Calculated properties

tetragonal CaMgMnGa₂ (P4/mmm)
functional: PET-OMat-S (machine-learned potential)
volume per atom: 21 Å³/atom

monoclinic In₂ScAlO₆ (C2/m)
functional: r²SCAN
volume per atom: 11 Å³/atom

SrMgAg2Au3 (C2)
functional: HSE12s
volume per atom: 21 Å³/atom

Ta4RhNi (I422)
functional: GGA-PBEsol
volume per atom: 16 Å³/atom

orthorhombic K₂VCl₃F (Immm), ↑↓↑↓ spin stacking of (001) planes
functional: optB88-vdW
volume per atom: 23 Å³/atom

BaSrPb2Se4 (P2/m)
functional: DFT-LDA
volume per atom: 30 Å³/atom

InGa5P3Sb3 (P3m1)
functional: GGA-PBEsol
volume per atom: 25 Å³/atom

cubic Mg₆TiO₈ (Fm3̄m), ε_[001] = -1%, uniaxial
functional: HSE
volume per atom: 10 Å³/atom

rhombohedral Na₂LiWO₃H₃ (R3)
functional: HSE
volume per atom: 12 Å³/atom

Ni5AlSe2 (I4/mmm)
functional: r2SCAN+rVV10
volume per atom: 14 Å³/atom

TaNbSi3C5 (P3m1)
functional: BEEF-vdW
volume per atom: 12 Å³/atom

rhombohedral ordered Hf₀.₇₅Ti₀.₂₅O₂ (R3̄m), at 16 GPa
functional: r²SCAN
volume per atom: 10 Å³/atom

Pd7Sn3 (C2/m), +3% biaxial strain in the (001) plane
functional: GGA-PBEsol
volume per atom: 17 Å³/atom

cubic ZrC₁₂ (Fm3̄m)
functional: GGA-PBEsol
volume per atom: 7 Å³/atom

rhombohedral Cu₂NbVO₆ (R3), ε_[0001] = -3%, uniaxial
functional: SevenNet-l3i5+D3(BJ) (machine-learned potential)
volume per atom: 11 Å³/atom

orthorhombic Ag₅Al₄ (Immm), biaxially strained by +2.4% in the (010) plane
functional: PET-OMAD-S (machine-learned potential)
volume per atom: 16 Å³/atom

triclinic CsSnS₃ (P1̄)
functional: r²SCAN
volume per atom: 32 Å³/atom

ZnSnP14 (Pnma), +1.5% uniaxial strain along [010]
functional: WC
volume per atom: 20 Å³/atom

Li5PS4Cl2 (Amm2)
functional: GGA-PBEsol
volume per atom: 18 Å³/atom

orthorhombic NiCu₅ (Cmmm), at 5 GPa
functional: HSE
volume per atom: 11 Å³/atom

monoclinic Sc₂In₂P₃F₃ (C2)
functional: PET-MAD-S 1.6+D3(BJ) (machine-learned potential)
volume per atom: 20 Å³/atom

monoclinic Sn₄GeSiC₂ (Pm), at 2 GPa
functional: PET-MAD-S 1.6 (machine-learned potential)
volume per atom: 22 Å³/atom

orthorhombic zirconium orthogermanate (Cmmm)
functional: rigid-ion Morse (force field)
volume per atom: 11 Å³/atom
lab value: ZrGeO4 (I41/a): volume = 10.41 Å³/atom (diffraction)

rhombohedral Ga₇As₆Sb (R3m)
functional: GGA-PBEsol
volume per atom: 24 Å³/atom